CuZr₂N (R3̄m, #166) by hybrid DFT (HSE06) -> average DOS within approximately ±0.2 eV of the Fermi level 0.310 states/eV per atom, average electron speed at the Fermi level 5.136 10⁵ m/s
AlPSiS (P3m1, #156), using the AlAsSiS cell parameters by vdW-DF3-opt1 -> calculated min. direct gap 1.731 eV
Ir₃Si (I4/mcm, #140) by DFT (r2SCAN) -> cell parameter a 5.244 Å, c-axis length 7.978 Å, density ρ 18.31 g/cc, average nearest-neighbor distance ⟨dNN⟩ 2.468 Å, mean Si–neighbor distance (8 nearest neighbors) 2.519 Å; vs experiment: a = 5.222, c = 7.934 Å (SeTl type), density = 18.52 g/cm³ (SeTl type)
zinc-blende mercury telluride by PET-OMat-S (machine-learned potential) -> atomic volume 37.1 A^3/atom; vs experiment: volume = 34.01 Å³/atom (diffraction)
GaAl₂N₃ (I4/mmm, #139), at 20 gigapascals by WC -> calculated min. direct gap 4.085 eV; vs experiment: GaAl2N3 (alloy, P63mc): band gap = 4.87 eV (film, optical transmittance and reflectance)
Ag₂SbS₃ (Imm2, #44) by DFT (PBEsol) -> density ρ 5.245 g/cc, average nearest-neighbor distance ⟨dNN⟩ 2.469 Å, cell parameter a 4.666 Å, lattice parameter b 11.90 Å, c-axis length 4.946 Å, ⟨d⟩ from the Sb site to its 4 NNs 2.468 Å
Sn₄Ge₂Si₃C₃ (Cm, #8) by DFT (r2SCAN) -> ΔEf 0.64 eV per atom
CoMo₃ (Immm, #71), uniaxial strain ∥ [001]: +1%, transverse dimensions constant by SevenNet-l3i5 (machine-learned potential) -> lowest q = 0 optical phonon frequency ν_opt (minus sign if imaginary) 71.46 1/cm
Sr₂Ag₂HfSe₅ (C2/m, #12) by DFT (r2SCAN) -> atomic volume 25.2 A^3/atom
Cu₂CdGeS₃Se (Cm, #8) by SevenNet-0 (machine-learned potential) -> ΔEf -0.39 eV per atom
HfAuLi₂ (F4̄3m, #216) by SevenNet-l3i5 (machine-learned potential) (remark: without LO-TO splitting) -> ω_max(Γ) 309 1/cm
kesterite-type CZTSe by DFT (r2SCAN) -> atomic volume 23.1 A^3/atom; vs experiment: Cu2ZnSnSe4 (I-42m): volume = 22.93 Å³/atom (diffraction)
Cs₂KAc₃Te₆ (C2/m, #12) by HISS+SOC (remark: doubtful) -> electron band mass 0.47 mₑ
InBSb₂ (R3m, #160) by MS-PBEl -> ΔEf 0.34 eV per atom
RbAlSiO₄ (I4̄, #82) by vdW-DF-cx -> direction-averaged hole mass mh (harmonic mean) 1.988 mₑ
Ca₂MgAl₂Se₆ (P1, #1) by PET-OMat-S (machine-learned potential) -> ΔEf -1.23 eV per atom
ordered Mg₀.₅Cd₀.₂₅Zn₀.₂₅Se (R3m, #160) by DFT (r2SCAN) -> direction-averaged hole mass mh (harmonic mean) 0.460 mₑ
BeZnGe₂As₄ (I4̄, #82) by PET-OMat-S (machine-learned potential) -> Hill shear modulus 42.31 GPa, VRH Young's modulus 103.6 GPa, highest phonon frequency at q = 0 for the cell used in the calculation 501.5 1/cm, energy relative to the composition-weighted average of ZnGeAs₂ and BeGeAs₂ in their I4̄2d forms 9.374 meV atom⁻¹, Poisson's ratio (Hill) 0.224, polycrystalline longitudinal sound velocity 4.915 km s⁻¹
BaInAu₂Zn (I4̄m2, #119) by MACE-MPA-0 (machine-learned potential) -> elastic constant C44 23.17 GPa, Poisson's ratio (Hill) 0.354, polycrystalline longitudinal sound velocity 2.719 km s⁻¹, aggregate shear-wave velocity VS 1.291 km s⁻¹, θD^el 147.3 K
Cs2NiF5 (P4/mmm), -3.6% uniaxial strain along [001], other dimensions held by DFT (r2SCAN) -> net magnetic moment μ 0.00 μ_B/atom
ordered Cd₀.₆Hg₀.₄Se₀.₄Te₀.₆ (R3m, #160) by DFT (r2SCAN) (remark: without LO-TO splitting) -> ω_max(Γ) 178 1/cm
SO₃ (sulphur trioxide) (P2₁/c, #14) by HSE06+D3(BJ) (remark: without LO-TO splitting) -> ω_max(Γ) 1564 1/cm
PtPbS (Pca2₁, #29) by DFT (PBEsol) (remark: without LO-TO splitting) -> ω_max(Γ) 319 1/cm
Ir₃Ga₂Al (P4/mmm, #123), biaxially strained by -0.75% in the (001) plane by SevenNet-0 (machine-learned potential) -> lowest q = 0 optical phonon frequency ν_opt (minus sign if imaginary) 41.40 1/cm